Computed values

* YMn2PN (Cmcm), (100) surface, 7.1 Å film: DFT-PBEsol calculated band gap 0.00 eV
* Al1 Nb2 V3 (R-3m): DFT-PBEsol calculated band gap 0.00 eV
* Se2 Ta1 Te2 (Pma2): hybrid DFT (HSE06) calculated band gap 0.00 eV
* Sc2In3GaN6 (C2/m), (100) surface, 4.8 Å film: DFT-PBEsol calculated band gap 0.00 eV
* iron indium sulfide (FeIn2S4) (I-42m), (101) face, slab thickness = 9.9 Å: DFT-PBEsol calculated band gap 0.00 eV; vs measured: bulk FeIn2S4 (alloy, Fd-3m): band gap = 1.46 eV (20 K, optical transmission)
* Cr5Ir (P4/mmm): DFT-PBEsol calculated band gap 0.00 eV
* Cu1 Pt2 Sc4 Zn1 (C2/m): DFT (r2SCAN) calculated band gap 0.00 eV
* In1 Rh2 Ta2, (001)-cut slab, about 8 Å thick, orientation given in the ordered crystal's axes, with niobium in place of the outermost tantalum: DFT (LDA) calculated band gap 0.00 eV
* Ga1 Ni4 Ta1 (C2/m): r2SCAN+rVV10 calculated band gap 0.00 eV
* Al3 Dy1, (111)-cut slab, ≈7 Å thick, Dy → Sc substitution at the outermost Dy sites: r2SCAN+SOC calculated band gap 0.00 eV
* O6 Sn1 Sr1 Te1 (P312): DFT (r2SCAN) calculated band gap 3.48 eV
* Al2 Cu1 Pt2 Ru3 (P4/mmm): DFT-PBEsol calculated band gap 0.00 eV
* Au1 Cu2 La4 Ru1 (Pmm2): DFT-PBEsol calculated band gap 0.00 eV
* LiNbO3-type magnesium titanate (11-20) surface, slab thickness = 7.6 Å: HISS calculated band gap 5.56 eV; vs measured: bulk MgTiO3 (R-3): band gap = 3.7 eV (298 K)
* Pb1 Si4 (Imm2): DFT (r2SCAN) calculated band gap 0.00 eV
* Ta4Mo3 (R-3m), (0001) surface, 19.6 Å film: optB88-vdW calculated band gap 0.00 eV